First-principles data

formula & space group & case & theory & remark & result & experiment \\
\hline
NbTaC$_{2}$ & Pmm2 & Vac$_{Nb}^{×}$ defect, 32-atom cell & PBEsol & - & mean outward shift of the defect site's first shell of neighbours 0.187 Å; largest shift of a host atom 0.214 Å & - \\
B2Al3P4As & R3m & Si substituting for P (site 2 of 4), 1 in 16 & HSE06 & doubtful & net spin moment of the cell 0.000 μB; largest spin moment on one atom 0.000 μB & - \\
TiZrSrBaO$_{6}$ & F$\bar{4}$3m & - & MACE-MPA-0+D3(BJ) (machine-learned potential) & - & shear modulus (Hill average) 94.11 GPa; Young's modulus (Hill average) 237.1 GPa; highest zone-centre vibration of the computed cell 796.0 cm⁻¹; Poisson's ratio (Hill average) 0.260; longitudinal speed of sound in a polycrystal 7.183 km/s; transverse speed of sound in a polycrystal 4.092 km/s & - \\
MgHf & P$\bar{6}$m2 & - & PBE & - & density of states within about 0.2 eV of the Fermi level 0.727 states/eV per atom; mean Fermi velocity 3.651 10⁵ m/s & - \\
Nb$_{2}$TaCN$_{2}$ & P3m1 & W$_{Nb}$ defect (next to 6 N), 1 in 8 & LDA & - & density of states within about 0.4 eV of the Fermi level 0.308 states/eV per atom & - \\
1T-MnLi$_{2}$O$_{2}$(0001) slab & - & 20.9 Å film & PBEsol & - & ionization potential 1.67 eV & - \\
cubic strontium titanium trioxide & - & Ni$_{Ti}$ defect, 1 in 7 & r2SCAN & - & lattice constant a 3.890 Å; mean distance from the doped site to its 6 nearest neighbours 1.897 Å; change in volume per atom -1.777 % & - \\
Ga$_{4}$TeSe$_{2}$S & P2/m & free-standing 2D crystal, 2 layers & HSE06@PBE & - & ionization potential 5.63 eV & - \\
NbPb2 & P6222 & Mo substituting for Nb, 16.7% Mo & optB88-vdW & - & density of states within about 0.4 eV of the Fermi level 0.602 states/eV per atom & - \\
ZrTaS2Se2 & Pm & sheet, 1 layer & r2SCAN+D3(BJ) & - & energy of formation -1.27 eV per atom & - \\
GeSiO$_{4}$(110) slab & C222$_{1}$ & 5.1 Å film & HSE06@PBE & - & electron affinity 3.71 eV & - \\
vacancy-ordered double perovskite cesium chlorostannate(111) slab & Fm$\bar{3}$m & 18.6 Å film & PBE & - & theoretical smallest direct gap 2.729 eV & bulk Cs2SnCl6 (Fm-3m): optical gap 4.89 eV (powder, diffuse reflectance) \\
NbLaBa$_{2}$O$_{6}$(010) slab & C2/m & 12.3 Å film & PW91 & - & electron affinity 2.55 eV & - \\
magnesium chromite & I4$_{1}$/amd & N$_{O}$ defect, 1 in 16 & r2SCAN & - & substitution energy 4.22 eV & - \\
In2Al3P5 & Imm2 & (100) surface, 4.0 Å film & PBEsol & - & ionization potential 5.80 eV & - \\
CuNi(110) slab & Pm$\bar{3}$m & 7.9 Å film & PBEsol & - & work function 5.03 eV & - \\
L12 Ni$_{3}$Pt(111) slab & - & 8.4 Å film & PBEsol & - & theoretical band gap 0.00 eV & - \\
PbTiO3 & P4mm & neutral O vacancy (next to 2 Ti), 30-atom cell & PBEsol & - & theoretical widest gap near the Fermi level 0.805 eV; theoretical gap between filled and empty levels 0.000 eV & - \\
Ag2AuSn & P3m1 & Cd substituting for Ag (next to 9 Ag and 3 Sn), 5.56% Cd & LDA & - & density of states within about 0.4 eV of the Fermi level 0.332 states/eV per atom & - \\
theta-TaN & P-6m2 & - & MACE-MPA-0 (machine-learned potential) & - & shear modulus (Hill average) 163.0 GPa; Young's modulus (Hill average) 431.0 GPa; elastic constant C11 680.0 GPa; elastic constant C12 298.8 GPa; elastic constant C13 234.9 GPa; elastic constant C33 740.9 GPa & TaN (hexagonal): Young's modulus 590 GPa \\
Mn$_{3}$W$_{3}$C & Fd$\bar{3}$m & C$_{i}^{×}$ defect, 28-atom cell, from the pure elements & PET-OMat-S (machine-learned potential) & - & defect formation energy 1.46 eV & - \\
In$_{2}$NP & P3m1 & - & PBEsol & - & volume 20.0 Å³ per atom & - \\
galena (lead monosulfide) & - & Vac$_{S}^{×}$ defect, 32-atom cell, Pb-rich & PBEsol & - & defect formation energy 0.97 eV & - \\
CoFeB(110) slab & Fmmm & 7.1 Å film & PBE & doubtful: it includes the strain energy of another functional's geometry & surface energy 2.72 J/m² & - \\